Calculated properties

1. Mo2Ru5W in Fmm2: BEEF-vdW cell volume per atom 14.7 Å3/atom
2. Zr2PdAl3 in R-3m, +3% uniaxial strain along [1-100], other dimensions held: hybrid DFT (HSE06) theoretical band-gap energy 0.00 eV
3. half-Heusler CoMnTe, +3% uniaxial deformation along [111]: PET-OMat-S (machine-learned potential) cell volume per atom 17.1 Å3/atom
4. AgF6O2 in P-1, at p = 1 GPa: BEEF-vdW cell volume per atom 13.8 Å3/atom
5. BaCa3SrTe5 in Cm: PET-OMAD-S+D3(BJ) (machine-learned potential) cell volume per atom 32.5 Å3/atom
6. BaLi2Se2 in I4/mmm: DFT (r2SCAN) formation energy from the elements -1.78 eV atom⁻¹
7. Ag2LiRhH6 in P-3m1: DFT-LDA cell volume per atom 11.3 Å3/atom
8. C4HfSn2Ti in P3m1, (11-20) plane strained biaxially by -2%: DFT (PBEsol) cell volume per atom 14.8 Å3/atom
9. CdHgSe2 in P-4m2, at p = 8 GPa: DFT (PBEsol) lowest zone-center optical phonon frequency (negative if imaginary) -26.94 cm-1
10. rhombohedral double perovskite Ba2BiO6Ta: DFT (r2SCAN) unit-cell parameter a 6.094 angstrom, lattice parameter c 14.72 angstrom, crystal density 8.005 g/cc, mean nearest-neighbour (NN) spacing 2.177 angstrom, shortest Ta–neighbor distance in the first coordination shell 1.995 angstrom, longest Ta–X distance (X = first-shell neighbor) 1.995 angstrom
11. Al3Cu3NbTa in P4mm, (001) plane strained biaxially by +1.5%: r²SCAN+D3(BJ)-ATM electronic DOS in a window of about ±0.2 eV centered on the Fermi energy 0.500 states/eV per atom, strain energy Es 4.183 meV per atom, avg. in-plane stress (+ = tension) 3.071 GPa
12. MoSi2-type Al2Fe in I4/mmm: DFT (PBEsol) elastic stiffness c44 172.9 GPa, ν_VRH 0.203, longitudinal wave speed cL in a polycrystal 7.996 km s⁻¹, aggregate shear-wave velocity VS 4.883 km s⁻¹, elastic Debye temperature θD 692.2 K
13. wurtzite TeZn, under biaxial strain of +1.5% in the (10-10) plane, other dimensions fixed: LDA+SOC theoretical band-gap energy 0.52 eV; vs lab value: TeZn (P63mc): band gap = 2.3 eV (nanostructure, micro-photoluminescence of single nanowires at room temperature)
14. In3Al2SbSe6 in C2/m: SCAN+rVV10 (remark: doubtful: it includes the strain energy of another functional's geometry) formation energy from the elements -0.53 eV atom⁻¹
15. 2H-Se2W: GW (G0W0@PBEsol) theoretical direct band gap 1.930 eV; vs lab value: smallest direct gap = 1.62 eV (300 K, piezoreflectance)
16. Ga3Al2As3P2 in Cm: hybrid DFT (HSE06) theoretical band-gap energy 2.08 eV
17. CuI4Tl in I-4: WC (remark: doubtful: it includes the strain energy of another functional's geometry) formation energy from the elements -0.43 eV atom⁻¹
18. Cs2LiAuF6 in I4/mmm, +6.75% shear strain between [110] and [001]: DFT (PBEsol) (remark: without LO-TO splitting) highest Γ-point phonon frequency 587 cm-1
19. CrB-type BNi, +4.5% shear deformation between [010] and [100]: SCAN electronic DOS in a window of about ±0.2 eV centered on the Fermi energy 0.275 states/eV per atom, average electron speed at the Fermi level 4.836 10⁵ m/s
20. Pt2SrZr in P4/mmm: vdW-DF2 formation energy from the elements -1.09 eV atom⁻¹
21. MoNbTi in Imma: OFR2 (remark: doubtful: it includes the strain energy of another functional's geometry) formation energy from the elements 0.08 eV atom⁻¹
22. Si3Sn in Imm2, ε = +1.6% along [001], all other strain components zero: hybrid DFT (HSE06) theoretical band-gap energy 0.65 eV
23. SrPt2GaAl in I-4m2: MACE-MPA-0 (machine-learned potential) elastic stiffness c44 35.30 GPa, ν_VRH 0.354, longitudinal wave speed cL in a polycrystal 3.520 km s⁻¹, aggregate shear-wave velocity VS 1.675 km s⁻¹, elastic Debye temperature θD 205.4 K
24. CsNaSe in P4/nmm: DFT (r2SCAN) static k value 8.2
25. BaMn2Bi2O in P4/mmm: DFT (r2SCAN) cell volume per atom 24.4 Å3/atom
26. Ta5Zr in Cmmm: hybrid DFT (HSE06) formation energy from the elements 0.09 eV atom⁻¹
27. NiPd2Ta in P4/mmm, (001) plane strained biaxially by -3.6%: DFT (PBEsol) lowest zone-center optical phonon frequency (negative if imaginary) 103.2 cm-1
28. Al2NOSc6 in Fm-3m: WC cell volume per atom 16.5 Å3/atom
29. MgBeZn2S4 in R3m: r²SCAN0 theoretical direct band gap 4.932 eV
30. Zn2Y in Fd-3m: DFT-LDA formation energy from the elements -0.38 eV atom⁻¹; vs lab value: Zn2Y (Imma): formation enthalpy = -143.8 kJ/mol, or -0.4968 eV/atom (powder, 298 K, zinc vapour pressure by dew point)
31. In5PAs2Sb2 in C2/m, +4.5% shear strain between [001] and [010]: DFT-LDA electronic DOS in a window of about ±0.2 eV centered on the Fermi energy 0.521 states/eV per atom
32. TlSe-type GaInTe2, (110) plane strained biaxially by +2%: DFT-LDA strain energy Es 4.876 meV per atom, avg. in-plane stress (+ = tension) 1.330 GPa